Computed values

ScS (scandium monosulfide) (space group Fm-3m), cell parameters taken from ScSe by DFT (PBEsol) → computed band gap 0.00 eV [experimental value: unstrained ScS (Fm-3m): band gap 0 eV (a metal, no gap)]
zinc-blende CdSe (space group F-43m), +2.4% biaxial strain in the (001) plane by GLLB-SC → computed band gap 1.26 eV [experimental value: unstrained CdSe (zinc blende, F-43m): band gap 1.71 eV]
β′-AgCd by RPBE → computed band gap 0.00 eV [experimental value: band gap 0 eV (metallic, no gap)]
CsCl-type cesium bromide (space group Pm-3m), at p = 8 GPa by DFT (PBE) → computed band gap 4.28 eV [experimental value: CsBr (Pm-3m) at ambient pressure: band gap 7.3 eV]
NiAs-type vanadium phosphide by DFT (PBE) → computed band gap 0.00 eV
HgZnSe2 (space group P3m1) by HSE03 → computed band gap 0.64 eV
AlSb (aluminum antimonide) (space group F-43m), ε_[001] = -1.5%, uniaxial by HSE06 hybrid DFT → computed band gap 1.66 eV [experimental value: unstrained AlSb (F-43m): band gap 1.63 eV (300 K, bulk)]
TaSiB2 (space group R-3m), on the lattice of TaSiC2 by r2SCAN meta-GGA → computed band gap 0.00 eV
B11 TiCu, at p = 1.5 GPa by r2SCAN meta-GGA → computed band gap 0.00 eV
MgCdTe2 (space group Cm) by r2SCAN+rVV10 → computed band gap 2.04 eV
beta-cristobalite silica (space group I-42d) by GW (G0W0 from PBE) → computed band gap 8.93 eV [experimental value: SiO2 (phase not stated): band gap 9.0 eV (indirect)]
Ca4Se3S (space group Pm-3m) by HSE06@PBE → computed band gap 3.16 eV
B3 aluminum phosphide, at p = 2 GPa by HSE06 hybrid DFT → computed band gap 2.32 eV [experimental value: AlP (zincblende, F-43m) at ambient pressure: band gap 2.45 eV (298 K, indirect)]
Heusler HfCu2Al by DFT (PBEsol) → computed band gap 0.00 eV
LiN3 (lithium azide) (space group R-3m) by HSE06@PBE → computed band gap 4.89 eV
NaCl-type strontium sulfide, at p = 2 GPa by r2SCAN meta-GGA → computed band gap 2.88 eV [experimental value: SrS (Fm-3m) at ambient pressure: band gap 4.1 eV]